| formula | symmetry | case | method | remark | mean atomic volume [Å3/atom] | lab value |
|---|---|---|---|---|---|---|
| Cu2CdSiSSe3 | Cm, monoclinic | ε_[100] = +0.8%, uniaxial | r²SCAN+rVV10 | - | 21 | - |
| BaAg2S2 | P-3m1, trigonal | - | DFT-LDA | - | 22 | volume = 23.97 Å³/atom (diffraction) |
| TaCo2B2 | I4/mmm, tetragonal | under biaxial strain of -2.25% in the (110) plane | HSE06 hybrid DFT | - | 9 | - |
| PdNiGe | P4/nmm, tetragonal | under biaxial strain of +1.5% in the (110) plane | r2SCAN meta-GGA | - | 14 | - |
| KMgN3O6 | R3, rhombohedral | - | SevenNet-0 (machine-learned potential) | - | 13 | - |
| RbScTe2 | P63/mmc, hexagonal | under biaxial strain of +1.6% in the (0001) plane | PET-OMAD-S (machine-learned potential) | - | 33 | - |
| ScZrRuCo | P4mm, tetragonal | - | BEEF-vdW | - | 17 | - |
| Bi2O2S | Pnnm | - | PET-MAD-S 1.6 (machine-learned potential) | - | 18 | - |
| TaHf2Mo3Al2 | C2 | - | N12 | - | 17 | - |
| TiNb2WP4 | Pmm2, orthorhombic | - | r²SCAN+SOC | - | 15 | - |
| discandium carbide | P-3m1, trigonal | - | DFT-LDA | - | 17 | - |
| ZnSnSSe | Cm, monoclinic | - | DFT (PBEsol) | - | 26 | - |
| AlLuO3 | P-6m2, hexagonal | - | SevenNet-l3i5 (machine-learned potential) | - | 14 | - |
| delta-AuSn | - | under biaxial strain of +2.4% in the (0001) plane | DFT (PBEsol) | - | 23 | unstrained AuSn (P63/mmc): volume = 22.35 Å³/atom (diffraction) |
| diiron arsenide | P4/nmm, tetragonal | - | HSE06 hybrid DFT | - | 15 | volume = 13.10 Å³/atom (diffraction) |
| Cd2Zn4S3Se3 | P3m1 | -0.5% biaxial strain in the (10-10) plane | r2SCAN meta-GGA | - | 23 | - |
| La2PtPdP2 | P-6m2, hexagonal | - | r2SCAN meta-GGA | - | 21 | - |
| Zr4V3CrGe4 | C2/m, monoclinic | at a pressure of 10 GPa | HISS | - | 16 | - |
| AuGeAs2 | C2/m, monoclinic | at a pressure of 10 GPa | DFT (PBEsol) | - | 18 | - |
| CS14 | R-3m, rhombohedral | at a pressure of 3 GPa | rVV10 | - | 22 | CS14 (R-3m) at ambient pressure: volume = 25.30 Å³/atom (diffraction) |
| CrAl2ScN | P4/mmm, tetragonal | - | HSE06 hybrid DFT | doubtful: it relaxed to a cell whose proportions differ from the given one's by over 8% | 15 | - |
| Fr2BaCl4 | I4/mmm, tetragonal | - | r2SCAN meta-GGA | - | 45 | - |
| TiTaC2 | R3m, rhombohedral | - | r2SCAN meta-GGA | - | 11 | - |
| HfAg2Au | I4/mmm, tetragonal | - | r2SCAN meta-GGA | - | 18 | - |